Q: What does PBE+D3(BJ) give for AgInCl₄ (No. 12)?
A: The formation energy per atom is -0.98 eV atom⁻¹.

Task: estimate the MACE-MPA-0 (machine-learned potential) result for InAl₃Ga₂N₆ (No. 8).
Answer: formation energy per atom -0.87 eV atom⁻¹

Task: estimate the PBE result for galena (PbS) (No. 225).
Answer: formation energy per atom -0.55 eV atom⁻¹
Experimentally, it has a formation enthalpy of -100.4 kJ/mol, or -0.5203 eV/atom (298 K).

Q: What does SevenNet-0 (machine-learned potential) give for Ba₄ZrSnTi₂O₁₂ (No. 25)?
A: The formation energy per atom is -2.96 eV atom⁻¹.

Task: estimate the r2SCAN result for α-SnO (remark: doubtful: it includes the strain energy of another functional's geometry).
Answer: formation energy per atom -1.43 eV atom⁻¹
In the lab, it shows a formation enthalpy of -285.8 kJ/mol (298 K, Barin thermochemical tables).

Q: What does optB88-vdW give for Ti₃NiO₆ (No. 146) (remark: doubtful: it includes the strain energy of another functional's geometry)?
A: The formation energy per atom is -2.89 eV atom⁻¹.

Task: estimate the PET-OMat-S (machine-learned potential) result for InGa₂As₃ (No. 36).
Answer: formation energy per atom -0.28 eV atom⁻¹

Q: What does PBEsol give for Sr₂Pd₃AuGe₄ (No. 21)?
A: The formation energy per atom is -0.68 eV atom⁻¹.

Q: What does rev-vdW-DF2 give for PbPTe₃ (No. 148)?
A: The formation energy per atom is -0.05 eV atom⁻¹.

Q: What does r2SCAN give for glaserite-type K₃NaSe₂O₈ (No. 164)?
A: The formation energy per atom is -1.54 eV atom⁻¹.

Task: estimate the PBEsol result for SnGe₃ (No. 12).
Answer: formation energy per atom 0.06 eV atom⁻¹

Q: What does SevenNet-0 (machine-learned potential) give for MgCd3Zn2O6 (P3m1)?
A: The formation energy per atom is -1.41 eV atom⁻¹.

Task: estimate the SevenNet-0 (machine-learned potential) result for RuNi (No. 12).
Answer: formation energy per atom 0.10 eV atom⁻¹

Task: estimate the PET-OMat-S (machine-learned potential) result for MoReS₄ (No. 6) (remark: doubtful: it includes the strain energy of another functional's geometry).
Answer: formation energy per atom -0.59 eV atom⁻¹

Task: estimate the MACE-MPA-0 (machine-learned potential) result for La2SO6 (C2/c).
Answer: formation energy per atom -2.92 eV atom⁻¹

Q: What does PET-OMat-S (machine-learned potential) give for CaZn5 (P6/mmm)?
A: The formation energy per atom is -0.22 eV atom⁻¹.
As measured, it has a formation enthalpy of -33 kcal/mol (hexagonal, 298 K).

Q: What does AM05 give for cubic BAs (No. 216) (remark: doubtful: it includes the strain energy of another functional's geometry)?
A: The formation energy per atom is -0.03 eV atom⁻¹.

Task: estimate the PET-OMAD-S (machine-learned potential) result for Na3LiS4 (P-6m2).
Answer: formation energy per atom -0.86 eV atom⁻¹

Task: estimate the PET-OMAD-S (machine-learned potential) result for TaSnS₄ (No. 10) (remark: doubtful: it includes the strain energy of another functional's geometry).
Answer: formation energy per atom -0.73 eV atom⁻¹

Task: estimate the PET-OMat-S (machine-learned potential) result for Sn₃GeSi₄C₈ (No. 160).
Answer: formation energy per atom 0.33 eV atom⁻¹

Q: What does PBEsol give for Li4Fe4P2SbAs (I4mm)?
A: The formation energy per atom is -0.50 eV atom⁻¹.

Q: What does r2SCAN give for Fe₃Pt₂Ni₃ (No. 115) (remark: doubtful: it includes the strain energy of another functional's geometry)?
A: The formation energy per atom is -0.22 eV atom⁻¹.

Task: estimate the LDA result for cubic spinel ZnIn₂O₄.
Answer: formation energy per atom -1.79 eV atom⁻¹

Task: estimate the PBE+rVV10L result for Cd₅HgS₃Te₂Se (No. 6) (remark: doubtful: it includes the strain energy of another functional's geometry).
Answer: formation energy per atom -0.45 eV atom⁻¹